Simulation summary

Experimentally, ThC2 (C2/c) has a formation enthalpy of -117 kJ/mol, or -0.404 eV/atom (α, monoclinic). We ran r2SCAN+rVV10 on alpha-ThC2 and found that its E_f is -0.40 eV atom⁻¹.
When Li3Cu3V2O8 (C2/c) is calculated with DD-r2SCANH with spin-orbit coupling, the theoretical E_gap is 2.60 eV.
When ordered Na0.5Li0.5GaS2 (I-4) is calculated with r2SCAN+rVV10, the magnetic moment per atom is 0.00 μB/atom.
We ran PBE on ordered MnCo2Sn0.5Si0.5 (P4/mmm) and found that its largest atomic magnetic moment is 3.26 μ_B, its magnetic polarization J is 1.19 T, its magnitude of the spin polarisation of the Fermi-level density of states is 100 % and its energy of the lowest non-ferromagnetic order relative to the ferromagnetic state is 120 meV per magnetic atom.
As measured, Sr2SnS4 (Ama2) has a volume of 26.61 Å³/atom (diffraction). We ran r2SCAN+rVV10 on Sr2SnS4 (Ama2) and found that its volume is 26.7 A^3/atom.
When Pb2MnNbO6 (Cm) is calculated with r2SCAN+U+rVV10, the magnetic moment per atom is 0.00 μB/atom.
When KAgF4 (C2/m) is calculated with AFQMC on cohesion (against r2SCAN), the AFQMC correction to E_coh is -0.18 eV atom⁻¹.
When NbS4 (C2/m) is calculated with HSEsol, the theoretical E_gap is 1.52 eV.
We ran r2SCAN+rVV10 on B9O13Cl (P21) and found that its volume is 9.4 A^3/atom.
We ran DD-r2SCANH with spin-orbit coupling on Rb2ScInCl6 (Fm-3m) and found that its theoretical E_gap is 4.55 eV.
We ran r2SCAN with spin-orbit coupling on HfRuTe (F-43m) and found that its E_inv (r2SCAN, negative for inverted bands) is 0.48 eV.
When AmNiBN (P4/nmm) is calculated with r2SCAN, the magnetic moment per atom is 0.00 μB/atom.
When CoSiO3 (orthopyroxene, Pbca) is measured, the density is 4.222 g/cm³. We ran r2SCAN+U on CoSiO3 (C2/c) and found that its density is 4.11 g/cm³ and its formation energy ΔEcp relative to the most competing phases is 13 meV atom⁻¹.
We ran HSE06 on Na2CdO2 (Pccn) and found that its theoretical Eg (direct) is 2.27 eV.
When Be7Se4S3 (C2) is calculated with HSEsol, the theoretical Eg (direct) is 3.77 eV, the density is 3.62 g/cm³ and the formation energy ΔEcp relative to the most competing phases is 10 meV atom⁻¹.
When Hf6InPb (P4/mmm) is calculated with r2SCAN, the bulk modulus K is 112 GPa.
We ran r2SCAN on EuGa2 (Imma) and found that its largest atomic magnetic moment is 6.83 μ_B, its magnetic polarization J is 1.26 T, its magnitude of the spin polarisation of the Fermi-level density of states is 71 % and its energy of the lowest non-ferromagnetic order relative to the ferromagnetic state is 16 meV per magnetic atom.
We ran PBEsol on HfTi2B6 (P6/mmm) and found that its αK_T (PBEsol, 300 K) is 3.73 MPa/K.
We ran r2SCAN on LaNi4Zn (P-6m2) and found that its theoretical E_gap is 0.00 eV.
When CaAg (Pm-3m) is calculated with r2SCAN, the magnetic moment per atom is 0.00 μB/atom.
When Na2La2O2Br5 (C2/m) is calculated with r2SCAN, the magnetic moment per atom is 0.00 μB/atom.
When Na3LaMn3O3(AsO4)3 (P6_3/m) is calculated with r2SCAN+U (remark: the magnetic order is undecided), the magnetic moment per atom is 0.48 μB/atom.
We ran r2SCAN on LuAuSi (P-6m2) and found that its volume is 19.4 A^3/atom.
When Cs2NbVSe6 (Cm) is calculated with r2SCAN, the E_f is -1.09 eV atom⁻¹.